{"compound": "Zr4PdZn", "space_group": "Cmmm", "method": "AM05", "density of states within about 0.2 eV of the Fermi level [states/eV per atom]": 0.628}
{"compound": "AgZnPO4", "space_group": "I-4", "method": "LDA", "volume [Å³/atom]": 12.9, "observed": "AgZnPO4 (P21/c): volume = 14.08 Å³/atom (296 K, diffraction)"}
{"compound": "TaIr2In", "space_group": "Fm-3m", "method": "MACE-MPA-0 (machine-learned potential)", "remark": "without LO-TO splitting", "highest zone-center phonon [cm-1]": 168}
{"compound": "Pd4PtAg4", "space_group": "I4/mmm", "system": "+2% uniaxial strain along [001]", "method": "r2SCAN", "lattice constant a [Å]": 8.472, "lattice constant c [Å]": 3.992, "density [g/cm³]": 12.20, "mean distance to the nearest neighbour [Å]": 2.799, "shortest distance from Ag to its first shell of neighbours [Å]": 2.800, "longest distance from Ag to its first shell of neighbours [Å]": 2.872}